Calculated properties

Crystal	Symmetry	System	Theory	Remark	ω$_{max}$(Γ) [1/cm]	measured
intermetallic AgZrZn$_{2}$	P4/mmm	-	PET-MAD-S 1.6 (machine-learned potential)	without LO-TO splitting	202	-
NiAs-type aluminium arsenide	-	ε$_{biax}$ = -1.2% in the (0001) plane	optB88-vdW	without LO-TO splitting	346	unstrained AlAs (zinc blende, F-43m): highest zone-centre phonon 363 cm⁻¹ (Raman)
Sc2HfAu2	P-3m1	-	PET-MAD-S 1.6 (machine-learned potential)	without LO-TO splitting	226	-
PbMgZn$_{2}$Se$_{2}$Te$_{2}$	Cm	-	PET-OMat-S (machine-learned potential)	without LO-TO splitting	247	-